First-principles data

Formula  Symmetry  System  Method  Remark  Volume per atom [Å3/atom]  lab value
double perovskite Ba2ScTaO6  Fm-3m  P4/mmm order with 100% unlike pairs  DFT-PBEsol  -  13.8  -
Zr2S3Te  P3m1, trigonal  -  PBE+D3(BJ)  -  23.3  -
Mg5Zn2Se7  Immm, orthorhombic  -  DFT (r2SCAN)  -  20.0  -
CoB  Cmcm, orthorhombic  under uniaxial strain of -1.2% in the [100] direction  DFT (LDA)  -  7.4  unstrained CoB (Pnma): volume = 7.86 Å³/atom (diffraction)
MgSn5O6  P4mm, tetragonal  -0.8% (001) biaxial strain  SevenNet-0+D3(BJ) (machine-learned potential)  -  17.2  -
ScBa2NbO6  Amm2  -  DFT-PBE  -  14.6  -
LaTaP2Cl2  R-3m, rhombohedral  external pressure of 4 GPa  PET-MAD-S 1.6 (machine-learned potential)  doubtful: it relaxed to a cell whose proportions differ from the given one's by over 8%  21.6  -
Li7Mg  P-6m2, hexagonal  +0.8% (0001) biaxial strain  DFT-PBEsol  doubtful: the k-mesh, or the interpolation on it, may be too coarse  20.4  -
AlCu  Pm-3m, cubic  -  DFT-PBEsol  -  12.9  AlCu (C2/m): volume = 14.03 Å³/atom (diffraction)
LiKBr2  P4/mmm, tetragonal  -  DFT-PBE  -  27.4  -
tetragonal PtS  -  -  DFT (r2SCAN)  -  18.6  volume = 18.36 Å³/atom (diffraction)
CuPt-type InGaAs2  -  +4.5% (0001) biaxial strain  PBE+D3(BJ)  -  27.5  -
Ta3Nb2C5  C2/m, monoclinic  -  MACE-MPA-0 (machine-learned potential)  -  11.3  -
Ge3Si5C4  Pm, monoclinic  external pressure of 15 GPa  DFT (LDA)  -  11.8  -
1T-TiTe2  P-3m1, trigonal  -  PBE+D3(BJ)  -  25.1  volume = 26.76 Å³/atom (diffraction)
MnZnO2  Pmc21, orthorhombic  -  rigid-ion Morse (force field)  -  12.7  -
15R-ZnS  -  under uniaxial strain of -1% in the [1-100] direction  DFT-PBE  -  20.1  unstrained ZnS (15-layer polytype, R3m): volume = 19.85 Å³/atom (diffraction)
Sc4AlN5  I4/mmm, tetragonal  -  DFT-PBE  -  11.0  -
SiC  P-6m2, hexagonal  -  non-SCC DFTB (tight binding)  -  11.6  SiC (24-layer polytype, R3m): volume = 10.37 Å³/atom (diffraction)
TaVS5  I4mm, tetragonal  -  DFT-PBE  -  32.0  -
beta-LiAl  Fd-3m, cubic  external pressure of 2.5 GPa  PET-OMat-S (machine-learned potential)  -  15.2  -
PbSc2TiO6  R32, rhombohedral  -  DFT-PBE  -  13.1  -
Ga2TeSe  P-6m2, hexagonal  -3% (0001) biaxial strain  PBE+D3(BJ)  -  26.1  -
HfGeSi4N8  Pm, monoclinic  -  SevenNet-l3i5 (machine-learned potential)  -  12.0  -
α-NaAsF6  -  -  DFT (LDA)  -  11.5  -
MgS  P63mc, hexagonal  +2% (0001) biaxial strain  DFT (r2SCAN)  -  23.2  unstrained MgS (Fm-3m): volume = 17.61 Å³/atom (diffraction)
ScSbTe3  Immm  at 4 GPa  DFT-PBE  -  28.5  -
Cu3PAs  P-6m2, hexagonal  -  DFT-PBEsol  -  16.9  -
TiPbCSn  P3m1, trigonal  -  DFT (r2SCAN)  -  21.2  -
ReSSe  P-6m2, hexagonal  -  PBE+D3(BJ)  -  17.9  -
TaMo3S8  Pmm2, orthorhombic  -  GFN1-xTB (tight binding)  doubtful: it relaxed to a cell whose proportions differ from the given one's by over 8%  17.4  -
Bi2Sb2SeTe5  Pm  -  TPSS  -  33.8  -